DFT results

Q: What does PET-MAD-S 1.6+D3(BJ) (machine-learned potential) give for C$_{14}$H$_{30}$Cl$_{2}$N$_{4}$O$_{8}$ (P1) (remark: doubtful: the cell isn't fully relaxed)?
A: The mean atomic volume is 8 Å³/atom.
When C14H30Cl2N4O8 (P1) is measured, the volume is 8.63 Å³/atom (293 K, diffraction).

Task: estimate the r²SCAN result for Mo2Si (I4/mcm).
Answer: mean atomic volume 14 Å³/atom

Task: estimate the r²SCAN result for CuGe$_{2}$P$_{3}$ (Imm2).
Answer: Debye temperature Θ$_{D}$ from the average sound velocity 449.4 K
In experiments on CuGe2P3 (phase not stated), the Debye temperature is 429 K (from elastic constants).

Q: What does GW (G0W0@r²SCAN) give for Ti3Ni3PtAs4 (Cm)?
A: The calculated direct band gap is 1.181 eV.

Q: What does PBEsol+DMFT give for Sc$_{3}$Ag$_{3}$VSe$_{8}$ (R$\bar{3}$m)?
A: The largest paramagnetic-state d-shell local moment at long times is 1.657 Bohr magnetons, the max. d-shell μ$_{inst}$ is 2.212 Bohr magnetons and the quasiparticle mass renormalization is 2.572.

Q: What does GW (G0W0@r²SCAN) give for LiNbWO$_{6}$ (P$\bar{4}$2$_{1}$m)?
A: The threshold energy for strong absorption (10 per micrometer) is 4.623 eV, the reflectance R at λ = 589 nm is 15.61 %, the index of refraction n for 589 nm light is 2.306, the k at 589 nm is 0.000, the index of refraction n for 193 nm light is 2.254 and the k at 193 nm is 1.568.

Q: What does PBEsol give for Co$_{3}$Ga$_{2}$B$_{2}$ (Cmmm)?
A: The lowest zone-center optical phonon frequency (negative if imaginary) is 76.71 cm^-1.

Q: What does vdW-DF give for Ba4CaTe5 (R-3m)?
A: The calculated VBM–CBM gap is 2.0 eV.

Q: What does PET-OMat-S (machine-learned potential) give for Ag$_{2}$BrI (P4/mmm)?
A: The stiffness matrix element C44 is 9.23 GPa, the Voigt-Reuss-Hill Poisson ratio ν$_{VRH}$ is 0.367, the polycrystalline longitudinal sound velocity is 2.727 km/s, the aggregate shear-wave velocity V$_{S}$ is 1.250 km/s and the Debye temperature Θ$_{D}$ from the average sound velocity is 139.7 K.

Task: estimate the SCAN result for YFe$_{2}$Sn$_{2}$ (I4/mmm).
Answer: DOS near E$_{F}$ (about ±0.2 eV) 0.413 states/eV per atom, near-E$_{F}$ spin polarization -46.10 % and largest local spin magnetic moment μ$_{spin}$ 2.903 Bohr magnetons

Task: estimate the HSE06 result for Hg$_{4}$Cd$_{2}$SeTe$_{5}$ (Cm) (lattice fixed to that of Hg$_{4}$Zn$_{2}$SeTe$_{5}$).
Answer: calculated direct band gap 0.515 eV

Q: What does r²SCAN+D3(BJ) give for MgV2O2F8 (C2/m) (+2% biaxial strain in the (001) plane)?
A: The strain energy E$_{s}$ is 2.119 meV atom⁻¹ and the ⟨σ$_{∥}$⟩ (tension positive) is 1.588 GPa.

Q: What does PBEsol+SOC give for USSe (Pnma) (+1.5% [100] uniaxial strain, lateral dimensions fixed)?
A: The DOS near E$_{F}$ (about ±0.4 eV) is 1.679 states/eV per atom, the largest local spin magnetic moment μ$_{spin}$ is 1.582 Bohr magnetons and the largest orbital moment magnitude on any atom is 2.423 Bohr magnetons.

Q: What does MACE-MPA-0 (machine-learned potential) give for KPtO$_{6}$I (P312)?
A: The stiffness matrix element C44 is 13.56 GPa, the Voigt-Reuss-Hill Poisson ratio ν$_{VRH}$ is 0.285, the polycrystalline longitudinal sound velocity is 3.899 km/s, the aggregate shear-wave velocity V$_{S}$ is 2.139 km/s and the Debye temperature Θ$_{D}$ from the average sound velocity is 280.5 K.

Task: estimate the BLYP result for rhodium pernitride (Pnnm) (uniaxial strain ε = +1.6% along [010]).
Answer: DOS near E$_{F}$ (about ±0.2 eV) 0.536 states/eV per atom

Task: estimate the GFN1-xTB (tight binding) result for Nb$_{8}$Re (I4/mmm) (at 16 GPa).
Answer: mean atomic volume 17 Å³/atom

Task: estimate the PBEsol result for Zr4N2O5 (I4cm).
Answer: lowest zone-center optical phonon frequency (negative if imaginary) 130.8 cm^-1, mean high-frequency relative permittivity 6.581, long-wavelength refractive index n$_{∞}$ averaged over polarisation directions 2.565 and Δn (n$_{e}$ − n$_{o}$) -0.002

Q: What does PBEsol give for MoSi$_{4}$C$_{5}$ (R3m) (-1% (0001) biaxial strain)?
A: The mean atomic volume is 11 Å³/atom.

Q: What does PBEsol give for Co2CuIn (P4/mmm) (remark: doubtful: it relaxed to a cell whose proportions differ from the given one's by over 8%)?
A: The DOS near E$_{F}$ (about ±0.2 eV) is 1.492 states/eV per atom, the average Fermi velocity is 1.770 10⁵ m/s, the near-E$_{F}$ spin polarization is -76.11 % and the largest local spin magnetic moment μ$_{spin}$ is 1.171 Bohr magnetons.

Q: What does SevenNet-l3i5 (machine-learned potential) give for Mg$_{6}$CuGa$_{2}$ (P$\bar{6}$2m) (remark: without LO-TO splitting)?
A: The highest optical phonon frequency at Γ is 221 cm^-1.

Q: What does LDA give for UWB$_{4}$ (Cmmm)?
A: The largest local spin magnetic moment μ$_{spin}$ is 0.000 Bohr magnetons.

Q: What does PBEsol give for Mg$_{3}$IrAu$_{2}$ (P4/mmm)?
A: The compression modulus is 110 GPa.

Task: estimate the PBEsol result for Ti2RuNi2Ag5 (P4/mmm) (remark: without LO-TO splitting).
Answer: highest optical phonon frequency at Γ 234 cm^-1

Q: What does PBEsol give for Mn$_{2}$IrCo$_{2}$PtAl$_{2}$ (P$\bar{4}$m2)?
A: The mean atomic volume is 13 Å³/atom.